Simulation summary

compound  space group  method  remark  result  measured
kagome CsTi₃Bi₅  -  vdW-DF-cx  -  net magnetic moment μ 0.00 μB per atom  -
L21 Ni₂TaAl  -  optB88-vdW  -  a 5.977 Å  a = 5.96 Å
skutterudite CeFe₄P₁₂  -  RPBE  -  net magnetic moment μ 0.00 μB per atom  -
Ca₂MgSi₂O₇ (dicalcium magnesium disilicate)  #113  r2SCAN+D3  of the electrons alone, at long wavelengths  index of refraction 1.66; birefringence 0.00825  refractive index 1.633 (akermanite, single crystal, at 589 nm, single listed index), size of the birefringence 0.006 (åkermanite)